Computed values

formula & symmetry & case & functional & remark & result & experimental value \\
\hline
ScIn₄N₅ & I-4m2 & - & PET-OMat-S+D3(BJ) (machine-learned potential) & - & volume 15.5 Å³/atom & - \\
AgGaSnO₄ & I-4 & - & rVV10 & doubtful: the gap is so narrow that the bands may be inverted & direction-averaged hole mass m_h (harmonic mean) 2.928 m_0 & - \\
InAl₂P₂Sb & Cm & - & PBEsol & doubtful: the gap is so narrow that the bands may be inverted & direction-averaged hole mass m_h (harmonic mean) 0.181 m_0 & - \\
Nb₂MoZn & P4/mmm & - & PBEsol & without LO-TO splitting & highest phonon wavenumber at q = 0 (without LO–TO splitting) 255 cm-1 & - \\
TaMoPt2 & Pmmm & - & MS2 & doubtful: it includes the strain energy of another functional's geometry & ΔH_f -0.50 eV per atom & - \\
K2Au2SeS3 & Amm2 & - & r²SCAN & - & volume 25.6 Å³/atom & - \\
TaRhAl & Imma & with the lattice vectors of TaCuAl & PBEsol & - & computed band-gap energy 0.00 eV & - \\
SnGeSeTe & P4mm & - & LDA (VWN) & doubtful: the gap is so narrow that the bands may be crossed or inverted & computed band-gap energy 0.08 eV & - \\
Mg3CdTeS3 & R3m & +1% uniaxial strain along [11-20], other dimensions held & r²SCAN & - & computed minimum direct energy gap 2.121 eV & - \\
Ca₂IrCdC & P4/mmm & - & LDA & doubtful: it includes the strain energy of another functional's geometry & ΔH_f -0.30 eV per atom & - \\
rhombohedral BaTiO₃ & - & ε_[11-20] = +1.5%, uniaxial & r²SCAN & - & volume 13.1 Å³/atom & unstrained BaTiO3 (R3m): volume = 12.83 Å³/atom (diffraction) \\
CaSn4Se3S2 & Cm & - & r²SCAN & - & computed band-gap energy 0.55 eV & - \\
CaSrAu₄ & C2/m & - & PBEsol & - & volume 23.1 Å³/atom & - \\
MgCdZn₃S₅ & R3m & - & PBEsol & - & softest optical mode frequency at q = 0 (negative if unstable) 35.47 cm-1; orientationally averaged electronic relative permittivity ε_r,∞ 5.718; static refractive index n(0) averaged over directions 2.391 & - \\
Sr₂CuAgP₂ & P-6m2 & - & PET-OMat-S (machine-learned potential) & - & elastic tensor component C44 31.83 GPa; isotropic Poisson ratio (VRH) 0.225; aggregate compressional wave velocity V_P 4.529 km/s; aggregate shear-wave velocity V_S 2.699 km/s; Debye temperature from elastic wave velocities 315.2 K & - \\
Y₂GeMoO₈ & I-4 & - & LMBJ & - & computed band-gap energy 3.22 eV & - \\